DFT results

[HSE06@PBE] cubic K3Bi (Fm-3m), at 1.5 GPa: calculated min. direct gap = 1.081 eV
[AM05] rutile SnO2 (P42/mnm), +1% uniaxial strain along [001]: calculated min. direct gap = 0.245 eV; vs measured: unstrained SnO2 (P42/mnm): band gap 3.6 eV (300 K, optical)
[GW (G₀W₀@PBE)] boron nitride (BN) (F-43m), under 16 GPa: calculated min. direct gap = 11.28 eV; vs measured: BN (hexagonal (layered), P63/mmc): smallest direct gap 6.42 eV (film, 300 K, photocurrent excitation spectroscopy)
[DFT (PBE)] AlBPSb (P3m1), +2.4% [0001] uniaxial strain, lateral dimensions fixed: calculated min. direct gap = 1.357 eV
[GW (G₀W₀@PBE)] Na2Te (Fm-3m): calculated min. direct gap = 3.507 eV
[hybrid DFT (HSE06)] orthorhombic iron disulfide, uniaxial strain ε = +3% along [001]: calculated min. direct gap = 2.558 eV
[GLLB-SC] wurtzite gallium nitride, uniaxial strain ε = -1% along [0001]: calculated min. direct gap = 3.256 eV; vs measured: unstrained GaN (P63mc): band gap 3.34 eV
[GW (G₀W₀@PBE)] hexagonal lithium phosphide (P63/mmc), +1% (0001) biaxial strain: calculated min. direct gap = 2.976 eV
[PBE0@PBE] CdGeN2 (R-3m), on the lattice of ZnGeN2: calculated min. direct gap = 3.507 eV
[DFT (PBE)] rock-salt KCl (Fm-3m): calculated min. direct gap = 5.155 eV; vs measured: band gap 8.5 eV
[DFT (PBEsol)] wurtzite GaP (P63mc): calculated min. direct gap = 1.296 eV; vs measured: GaP (P63mc): band gap 2.19 eV (nanostructure, film, 10 K, photoluminescence excitation)
[LDA (VWN)] zinc-blende InP (F-43m), +1% biaxial strain in the (110) plane: calculated min. direct gap = 0.281 eV; vs measured: unstrained InP (F-43m): band gap 1.35 eV (300 K)
[HSE06@PBE] ordered In0.5Ga0.5N (R3m): calculated min. direct gap = 1.175 eV; vs measured: In0.5Ga0.5N (alloy, wurtzite, P63mc): band gap 1.75 eV (film, 295 K, optical absorption)
[PBE0@PBE] silicon carbide (SiC) (P3m1), -0.75% (0001) biaxial strain: calculated min. direct gap = 3.826 eV; vs measured: unstrained SiC (cubic, F-43m): smallest direct gap 6.0 eV (300 K)
[AM05] cubic SrF2 (Fm-3m), -2.4% biaxial strain in the (001) plane: calculated min. direct gap = 7.248 eV
[GW (G₀W₀@PBE)] zinc-blende boron phosphide (F-43m): calculated min. direct gap = 4.289 eV; vs measured: BP (F-43m): smallest direct gap 4.25 eV (film, photo- and electroreflectance)
[HSE03] TiSnS4 (I-4), constrained to the ZrSnS4 lattice: calculated min. direct gap = 1.965 eV
[HSEsol] ZrO2 (P42/nmc): calculated min. direct gap = 5.774 eV; vs measured: ZrO2 (tetragonal, P42/nmc): smallest direct gap 5.87 eV (film, nanostructure, 5 nm layers in Al2O3 nanolaminate, Al2O3 absorption subtracted, optical transmission and reflection)
[GW (G₀W₀@PBE)] InAl2PAs2 (P3m1): calculated min. direct gap = 1.699 eV
[revTPSS] MgCdSe2 (P3m1): calculated min. direct gap = 1.466 eV
[PBE0] rock-salt CaO (Fm-3m), at 10 GPa: calculated min. direct gap = 6.842 eV; vs measured: CaO (Fm-3m) at ambient pressure: smallest direct gap 7.08 eV (assigned to Γ though others put the least direct gap at X, at an unstated temperature)
[DFT (r2SCAN)] vacancy-ordered double perovskite Cs2PbCl6 (Fm-3m): calculated min. direct gap = 1.706 eV
[DFT (PBEsol)] ordered In0.75Al0.25P (P3m1), constrained to the Ga3AlP4 lattice: calculated min. direct gap = 1.627 eV; vs measured: In0.75Al0.25P (alloy, P63mc): band gap 2.05 eV (nanostructure, 300 K, cathodoluminescence)
[DFT (PBEsol)] zinc-blende aluminum phosphide, -1.2% (001) biaxial strain: calculated min. direct gap = 3.188 eV; vs measured: unstrained AlP (F-43m): smallest direct gap 3.62 eV
[HSEsol] ordered ZnS0.5Te0.5 (P-4m2), +3% (001) biaxial strain: calculated min. direct gap = 1.864 eV
[HSE06@PBE] rock-salt magnesium sulfide, [110]–[001] shear strain: +1.5%: calculated min. direct gap = 4.878 eV
[GLLB-SC] indium(I) iodide (InI) (Cmcm), under 4 GPa: calculated min. direct gap = 1.003 eV
[GW (G₀W₀@PBE)] wurtzite aluminum nitride (P63mc), uniaxial strain ε = +3% along [11-20]: calculated min. direct gap = 5.533 eV; vs measured: unstrained AlN (2H, P63mc): band gap 6.2 eV (direct)
[HSE06@PBE] boron subphosphide (B6P) (R-3m), +2.4% (0001) biaxial strain: calculated min. direct gap = 3.376 eV
[LDA (VWN)] lithium zinc phosphide (LiZnP) (F-43m), under 4 GPa: calculated min. direct gap = 1.829 eV
[HSE06@PBE] hexagonal La2O2S (P-3m1), at 8 GPa: calculated min. direct gap = 4.995 eV
[DFT (r2SCAN)] Cs2AgYCl6 (Fm-3m): calculated min. direct gap = 4.673 eV